Computed values

compound; space group; system; theory; remark; result; measured
NaCaAlF6; P312; -; DFT (r2SCAN); -; average volume per atom 12.7 Å3/atom; NaCaAlF6 (P321): volume 12.95 Å³/atom (diffraction)
KPdH2; Cmcm; -; r2SCAN+rVV10, from the Fermi surface; -; mean free-carrier plasma frequency ω_pl 2.94 eV; -
Rh2ZnAl; Fm-3m; -; DFT (r2SCAN); -; "lowest principal value of ρ_e-ph at 300 K from the r2SCAN functional 3.16 uOhm cm; resistivity ratio of the least conductive to the most conductive direction at the r2SCAN level 1; electrical resistivity due to phonon scattering at 77 K, calculated with Ziman's formula and the r2SCAN functional 0.43 uOhm cm; phonon-limited temperature coefficient of resistivity α (r2SCAN, 300 K) 0.37 % per K; electron transport lifetime τ_tr at 300 K (Drude model, r2SCAN) 40.3 fs; Drude plasma frequency calculated with r2SCAN 6.20 eV"; -
PdBr2; Pnnm; -; DFT (r2SCAN); -; formation energy per atom -0.41 eV/atom; formation enthalpy -104 kJ/mol (PdCl2 type)
TeSeO4; Ima2; -; r2SCAN, static, by perturbation theory; -; "static Kurtz–Perry effective NLO coefficient d_KP 5.63 pm/V; maximum co-polarised NLO coefficient d in the static limit 9.96 pm/V"; -
CaY3Pd4; Im-3m; -; r2SCAN, from the optical spectrum; -; plasma frequency ω_p of the free electrons 5.98 eV; -
Hg2NI; Fd-3m; -; hybrid DFT (HSE06); -; computed band gap 1.46 eV; -
AgO; P4/mbm; -; DFT (r2SCAN); the magnetic order is undecided; total magnetic moment per atom 0.10 Bohr magnetons per atom; -
LiNbO3-type MgTiO3; -; -; r2SCAN+rVV10; -; average volume per atom 10.1 Å3/atom; MgTiO3 (R-3): volume 10.25 Å³/atom (diffraction)
Rb2LiBiF6; P4/mmm; -; hybrid DFT (HSE06); -; total magnetic moment per atom 0.00 Bohr magnetons per atom; -
TlAlO2; Fd-3m; -; hybrid DFT (HSE06); -; "computed direct gap E_g^dir 3.69 eV; mass density 6.80 g/cm³"; -
RbCuPdSe5; P21/m; -; phonons at Γ and the response to a field (r2SCAN); -; "DC dielectric constant specified in the AMSET settings 11.3; effective polar-optical-phonon (POP) energy 12 meV"; -
pseudocubic CdIn2Se4; -; -; r2SCAN+rVV10; -; total magnetic moment per atom 0.00 Bohr magnetons per atom; -
ZrTe; P-6m2; -; r2SCAN+D4; -; formation energy per atom -1.06 eV/atom; -
K2Nb2Si3O12; P2_13; -; DFT (r2SCAN); -; "mass density 3.42 g/cm³; energy above the lowest-energy combination of other phases 15 meV per atom; atomisation energy per atom 6.20 eV/atom"; -
CsKV2S6; P1; -; DFT (r2SCAN); -; "mass density 2.91 g/cm³; energy above the lowest-energy combination of other phases 41 meV per atom; atomisation energy per atom 4.00 eV/atom"; -
BaMg2Bi2; P-3m1; -; r2SCAN+rVV10; -; total magnetic moment per atom 0.00 Bohr magnetons per atom; -
(NOF2)(BF4); Cm; -; optB86b-vdW; -; total magnetic moment per atom 0.00 Bohr magnetons per atom; -
Y2SbTe5; Amm2; wavelength: 800, thickness: 10; PBEsol, for the best-conducting or the mean polarisation; above a zero of ε1 at 3.23 eV that is too damped to count; energy ħω_pl of the lowest plasma resonance (highest-conductivity or mean polarisation) 16.40 eV; -
Th3Pt4Sb4; I-42m; -; r2SCAN+rVV10; -; formation energy per atom -0.97 eV/atom; -
Hg2Zn3(CN)4Cl2; C222; -; r2SCAN+rVV10; -; total magnetic moment per atom 0.00 Bohr magnetons per atom; -
PbHgP2Se6; Pc; -; DFT (r2SCAN); -; total magnetic moment per atom 0.00 Bohr magnetons per atom; -
W3MoTe8; P-6m2; -; r2SCAN+D4; -; average volume per atom 25.9 Å3/atom; -
RbMg2GaF6; R3m; -; TASK; -; computed band gap 6.30 eV; -
LaTiSbO6; P312; -; hybrid DFT (HSE06); -; computed band gap 4.69 eV; -
NaCu4S4; P-3m1; -; DFT-PBEsol; -; "λ_ep⟨(ħω)²⟩ 90 meV²; logarithmically averaged phonon energy ħω_log 11.5 meV"; -
Sc2MoC2N; P-3m1; -; DFT-PBEsol; -; "logarithmically averaged phonon energy ħω_log 19.9 meV; London penetration depth λ_L in the clean limit 77 nm; coherence length ξ of the defect-free superconductor 14 nm; Fermi-surface variation of the superconducting energy gap Δ 41 %; λ_ep⟨(ħω)²⟩ 1428 meV²"; -
Si5H3Cl; P3; -; HSE06+D3; -; total magnetic moment per atom 0.00 Bohr magnetons per atom; -
CsSnBrCl2; P4/mbm; -; r2SCAN+rVV10; -; "electron DOS mass 0.42 m_0; m*_e along the lightest axis 0.06 m_0; heaviest principal electron mass 1.17 m_0; energy separation to the next conduction band at the CBM 0.49 eV; hole density-of-states effective mass 0.13 m_0; effective hole mass m_h* along the direction of smallest mass 0.08 m_0"; -
Pa3P4; I-43d; -; DFT-PBEsol; -; "fully quasi-harmonic average linear thermal expansivity at 300 K using the PBEsol functional 7.6 ppm/K; magnitude ratio of negative to positive mode contributions to the CTE at 300 K (PBEsol) 0.0 %"; -
Li3Pt2Bi2; I-42d; -; DFT (r2SCAN); -; "mass density 10.55 g/cm³; energy above the lowest-energy combination of other phases -23 meV per atom; atomisation energy per atom 3.51 eV/atom; density of states at the Fermi level 0.41 per eV per atom"; -
Ra2NI; P-3m1; -; r2SCAN+rVV10; -; average volume per atom 33.3 Å3/atom; -